Computed values

A neutral Se vacancy (site 3 of 3) in a sheet of Ge2SSe3 (36-site supercell) was studied in PBE+D3(BJ) (remark: doubtful), where its work function φ equals 5.40 eV. A (100) slab of orthorhombic CoNi2Al3 intermetallic [#65] (6.1-Å-thick slab) was studied in PBEsol, where its mean NN distance equals 2.421 angstrom, its distance between the top and bottom atomic planes of the slab equals 4.287 angstrom and its shortest nearest-neighbor distance equals 2.367 angstrom. Within PBE+D3(BJ), a neutral K vacancy (next to 3 Br and 3 Cl) in K3Cl2Br [P-6m2] (24-atom cell) is found to have a cell spin magnetic moment of 1 μ_B and a largest on-site spin moment of 0.243 μ_B. Within PET-OMat-S+D3(BJ) (machine-learned potential), Bi5SbSeTe8 [Cm] is found to have a K0 of 39 GPa. Within LDA, YN [Fm-3m] is found to have an atomic volume of 13.9 Å3/atom. Experiment gives YN (Fm-3m) a volume of 14.50 Å³/atom (diffraction). the trigonal Ga2NP(11-20) surface [#156] (5.3-Å-thick slab) was studied in r²SCAN, where its surface energy σ equals 0.68 J m-2. A neutral Zr vacancy in tetragonal ZrVAl6 intermetallic [#123] (32-atom cell, chemical potentials of the pure elements) was studied in PBE+rVV10L (remark: doubtful: it includes the strain energy of another functional's geometry), where its energy of formation equals 1.76 eV. A (100) slab of monoclinic Fe4Ni intermetallic [#12] (11.5-Å-thick slab) was studied in MACE-MPA-0 (machine-learned potential), where its surface energy σ equals 2.75 J m-2. Within LAK, Sb replacing Si (site 1 of 2) in triclinic Mg4SnGeSi2N8 [#1] (site fraction 1/4) is found to have a cell spin magnetic moment of 1 μ_B and a largest on-site spin moment of 0.247 μ_B. Within r²SCAN, a sheet of SnSb2Te4 [R-3m] (2 layers) is found to have a CBM depth below vacuum of 4.19 eV. the rhombohedral InGaNSb(11-20) surface [#160] (5.8-Å-thick slab) was studied in LDA (remark: doubtful), where its density of states N(E) averaged over approximately EF ± 0.2 eV equals 0.145 states/eV per atom. Within LDA, a neutral S-on-Cu antisite in rhombohedral copper chromium disulfide (CuCrS2) [#160] (28-atom cell, chemical potentials of the pure elements) (remark: doubtful: it includes the strain energy of another functional's geometry) is found to have an energy of formation of 1.26 eV. Within PBE, Pt replacing Cu in tetragonal lanthanum copper silicide (LaCu2Si2) [#139] (site fraction 1/10) is found to have a lattice parameter along the a axis of 4.174 angstrom, a c-axis length of 9.972 angstrom, a mean distance between the dopant and its 4 nearest neighbours of 2.456 angstrom and a volume change per atom of 0.835 %. Within LDA, a (100) slab of orthorhombic yttrium vanadium arsenide (YVAs4) [#31] (3.5-Å-thick slab) is found to have a density of states N(E) averaged over approximately EF ± 0.2 eV of 0.913 states/eV per atom. rhombohedral NaLiMgMn3O8 [#160] was studied in HSE03, where its largest on-site spin moment equals 2.701 μ_B. A neutral Bi vacancy in tetragonal NaBi intermetallic [#123] (32-site supercell) was studied in LDA, where its density of states N(E) averaged over approximately EF ± 0.4 eV equals 0.416 states/eV per atom. the trigonal Si2CGe(11-20) surface [#156] (5.2-Å-thick slab) was studied in PET-MAD-S 1.6 (machine-learned potential), where its surface energy σ equals 0.84 J m-2. monoclinic Al5PSb3As [#8] was studied in PBEsol, where its effective mass of electrons equals 0.37 m_0. B2 LiMg [Pm-3m] was studied in PBE, where its atomic volume equals 20.2 Å3/atom. As replacing Te (next to 3 Ta) in trigonal TaWSe2Te2 [#156] (site fraction 1/8) was studied in SCAN, where its density of states N(E) averaged over approximately EF ± 0.4 eV equals 0.403 states/eV per atom. the monoclinic Cd2HgS2Se(010) surface [#8] (6.2-Å-thick slab) was studied in r²SCAN, where its mean NN distance equals 2.514 angstrom, its distance between the top and bottom atomic planes of the slab equals 4.639 angstrom and its shortest nearest-neighbor distance equals 2.462 angstrom. trigonal scandium aluminum nitride (ScAl3N4) [#156] was studied in r²SCAN, where its theoretical minimum direct band gap equals 3.384 eV. Within PBEsol, triclinic SnSi3S4Se4 [#1] (remark: doubtful) is found to have a hole effective mass mh* harmonically averaged over directions of 0.717 m_0. SnSiO4 [Cmmm] was studied in PBE0@PBE, where its theoretical band gap Eg equals 4.78 eV.